Computed values

ordered MoSe0.5Te1.5 in P3m1
functional: rVV10
lattice constant a: 3.537 Å
lattice constant c: 13.95 Å

CdHg5S6 in P31m
functional: rev-vdW-DF2
calculated band gap: 0.0 eV

TaTi3Si4 in Pmmm, magnesium dopant on a titanium site (Mg_Ti) (site 1 of 3), 1/12 substitution
functional: DFT-PBE
substitution energy: 1.7 eV

ordered Mo0.75W0.25Te2, two-dimensional crystal
functional: DFT-PBE
work function: 4.5 eV

CaZn2Si2 in Imm2, (100) surface, 8.2 Å thick
functional: DFT-PBE
calculated band gap: 0.0 eV

MoRuCoPtSi8 in P2/m
functional: WC
density of states within about 0.4 eV of the Fermi level: 0.400 states/eV per atom

dipotassium fluorophosphate in Pnma
functional: DFT-PBEsol
volume: 16 Å³ per atom
experimental value: volume 16.29 Å³/atom (diffraction)

MoSeTe in C2/m, two-dimensional crystal, 2 monolayers
functional: rev-vdW-DF2
ionization potential: 5.2 eV

NaAlSSe in R3m, (11-20) surface, 12.6 Å thick
functional: DFT-PBE
electron affinity: 2.8 eV

CsRbO2 in Imm2, (100) surface, 8.4 Å film
functional: HSE06@PBE
electron affinity: 0.8 eV

HfTi2NbN4 in C2/m, zirconium dopant on a hafnium site (Zr_Hf), 25% Zr substitution
functional: DFT (r2SCAN)
mean distance from the doped site to its 6 nearest neighbours: 2.238 Å

orthorhombic germanium(II) selenide, two-dimensional crystal, 3 monolayers
functional: DFT (LDA)
ionization potential: 4.8 eV
experimental value: GeSe (orthorhombic (GeS-type, Pnma)): ionisation energy 5.47 eV (photoemission)

WSiC2 in P-4m2
functional: revPBE
calculated band gap: 0.0 eV

TiHfCN in R3m, (11-20) surface, 6.3 Å film
functional: DFT-PBE
remark: doubtful: it includes the strain energy of another functional's geometry
surface energy: 3.2 J/m²

FeMoSi2, (001)-oriented film, ~9 Å thick, indexed on the ordered crystal's axes, outermost Mo replaced by Ta
functional: DFT (r2SCAN)
net moment: 0.6 μB per atom

Li4Cu3AgS4 in I-42m
functional: hybrid DFT (HSE06)
remark: doubtful: it includes the strain energy of another functional's geometry
energy of mixing from LiCuS and LiAgS in the P42/mmc structure: 5.204 meV/atom

W9Ge6Si10Sb2 in C2/m, large pair separation
functional: PET-MAD-S 1.6 (machine-learned potential)
interaction energy of the pair (negative for attraction): -0.187 eV

B1 yttrium monoselenide, tellurium dopant on a selenium site (Te_Se), 1/16 substitution
functional: DFT-PBE
substitution energy: 1.1 eV

HfZr5N6 in P-6m2, neutral zirconium-site vacancy (V_Zr) (site 1 of 3), 36 atoms per supercell
functional: DFT-PBE
mean outward shift of the defect site's first shell of neighbours: 0.125 Å
largest shift of a host atom: 0.141 Å

Si5C in I-4m2, B substituting for C, 1 in 5
functional: BLYP
remark: doubtful: it includes the strain energy of another functional's geometry
substitution energy: -0.6 eV

HfNbN2 in P3m1, neutral Hf vacancy, 36-atom cell
functional: DFT (LDA)
density of states within about 0.4 eV of the Fermi level: 0.289 states/eV per atom

CoCuSi2, (010)-oriented film, thickness ≈ 11 Å, indices referred to the ordered cell
functional: DFT (r2SCAN)
density of states within about 0.2 eV of the Fermi level: 0.469 states/eV per atom

CuPt-ordered In0.5Ga0.5As, tin dopant on an indium site (Sn_In), 1/7 substitution
functional: DFT-PBEsol
remark: doubtful
substitution energy: 0.7 eV

MgHgZnS3 in P3m1, (11-20) surface, 7.9 Å thick
functional: revPBE
remark: doubtful: it includes the strain energy of another functional's geometry
surface energy: 0.3 J/m²